* thallium mercury sulfide (Tl2HgS2) (space group No. 12): DFT-r2SCAN density 7.42 g/cm³, energy above competing phases 41 meV/atom, cohesive energy 2.43 eV/atom
* SrNbO2N (space group No. 108): DFT-HSE06 calculated band gap 2.66 eV [expt.: SrNbO2N (alloy, I4/mcm): band gap 1.9 eV (optical absorption edge)]
* KBi intermetallic (space group No. 51): r²SCAN+rVV10 density 5.96 g/cm³, energy above competing phases 22 meV/atom, cohesive energy 2.18 eV/atom, states at Fermi level 0.28 per eV per atom
* iron oxide (FeO) (space group No. 15): PBE0 volume 10.2 Å³ per atom [expt.: FeO (R-3m): volume 10.04 Å³/atom (12 K, diffraction)]
* Li2VO3(OH) (space group No. 31): DFT-r2SCAN net moment 0.00 μB per atom
* sodium lithium fluoride (Na2LiF3) (space group No. 12): DFT-r2SCAN density 2.83 g/cm³, energy above competing phases 41 meV/atom, cohesive energy 4.05 eV/atom
* bismuth selenide (Bi2Se3) (space group No. 71): r²SCAN+rVV10 (remark: without LO-TO splitting) top optical phonon 158 cm⁻¹ [expt.: Bi2Se3 (rhombohedral tetradymite, R-3m): highest zone-centre phonon 178.2 cm⁻¹ (single crystal, 10 K, Raman scattering)]
* Pb2(BO3)F (space group No. 1), gap: HSE06, wavelength: 589, thickness: 500: an independent-particle absorption spectrum (r²SCAN, shifted to HSE06's gap) calculated height of the onset of absorption above the band gap 0.18 eV, refractive index at 589 nm 2.07, birefringence at 589 nm 0.155
* NbH3As2O9 (space group Cc): DFT-r2SCAN calculated least direct gap 3.81 eV
* Hf5AlPb2 intermetallic (space group No. 140): r²SCAN+rVV10 highest plasma frequency of any direction 3.18 eV, difference between the highest and the lowest plasma frequency 1.32 eV
* Zr3Ti3RuBi2 intermetallic (space group No. 189): DFT-r2SCAN volume 20.8 Å³ per atom
* Rh2HgBi3 intermetallic (space group No. 42): DFT-PBE volume 22.6 Å³ per atom